Simulation summary

## orthorhombic BaCdMgSb2 [F222]
MACE-MPA-0 (machine-learned potential) results
volume per atom: 31.8 A^3/atom

## CuAu-ordered AlCuSe2
HSE06+D3 results
volume per atom: 21.6 A^3/atom
measured: AlCuSe2 (I-42d): volume = 21.54 Å³/atom (diffraction)

## KBeP [P-6m2]
MS2 results
volume per atom: 20.6 A^3/atom

## tetragonal GaKTe2 [I-42d]
B1WC results
volume per atom: 35.1 A^3/atom

## cubic Au5Ba [F-43m]
DFT-r2SCAN results
volume per atom: 21.6 A^3/atom
measured: Au5Ba (P6/mmm): volume = 21.23 Å³/atom (diffraction)

## Zr3S3Se2Te [P3m1]
HSE06+D3(BJ) results
volume per atom: 23.2 A^3/atom

## trigonal AlAsGaSb [P3m1]
MS-PBEl results
volume per atom: 26.4 A^3/atom

## tetragonal Ag2ScY [P4/mmm]
DFT-PBEsol results
volume per atom: 21.2 A^3/atom

## trigonal Ge2Se3Sr [P-3m1]
DFT-HSE06 results
volume per atom: 25.2 A^3/atom

## monoclinic Al2AsIn3N2P2 [Cm]
DFT-r2SCAN results
volume per atom: 19.2 A^3/atom

## hexagonal O3W [P6/mmm]
SOGGA results
volume per atom: 15.0 A^3/atom
measured: volume = 14.99 Å³/atom (diffraction)

## Ba2H2BrI [P4mm]
DFT-HSE06 results
volume per atom: 27.8 A^3/atom

## orthorhombic HgMg4Se4Te [Imm2]
vdW-DF3-opt2 results
volume per atom: 28.4 A^3/atom

## monoclinic BiKO2 [C2/c]
DFT (LDA) results
remark: doubtful: it relaxed to a cell whose proportions differ from the given one's by over 8%
volume per atom: 17.2 A^3/atom
measured: volume = 18.92 Å³/atom (diffraction)

## rhombohedral Ag2CTi2 [R-3m]
MACE-MPA-0 (machine-learned potential) results
volume per atom: 15.1 A^3/atom

## ZnIn2 [Cmmm]
DFT-PBEsol results
volume per atom: 21.9 A^3/atom

## greenockite (CdS), uniaxial [0001] strain of +2%
r2SCAN+D3(BJ)-ATM results
volume per atom: 25.3 A^3/atom
measured: unstrained CdS (P63mc): volume = 25.12 Å³/atom (diffraction)

## Cu3Au-type Ir3V
DFT-PBEsol results
volume per atom: 13.7 A^3/atom
measured: volume = 13.83 Å³/atom (diffraction)

## Pd2AgSn2 [P-3m1]
WC results
volume per atom: 19.7 A^3/atom

## cubic HfMo4Sc [F-43m], external pressure of 2.5 GPa
PET-OMat-S (machine-learned potential) results
volume per atom: 17.9 A^3/atom

## Mg3BN3 [P4/mmm], +2% biaxial strain in the (001) plane
DFT-r2SCAN results
volume per atom: 11.0 A^3/atom
measured: unstrained Mg3BN3 (P63/mmc): volume = 12.46 Å³/atom (diffraction)

## orthorhombic CdMg2Pd3Zn2 [Immm]
mBEEF results
volume per atom: 15.5 A^3/atom

## Ca3AlO [Pm-3m], -1% uniaxial strain along [110]
SOGGA results
remark: doubtful: the k-mesh, or the interpolation on it, may be too coarse
volume per atom: 21.8 A^3/atom

## tetragonal C2CuNa [P4/mmm]
DFT-HSE06 results
volume per atom: 17.8 A^3/atom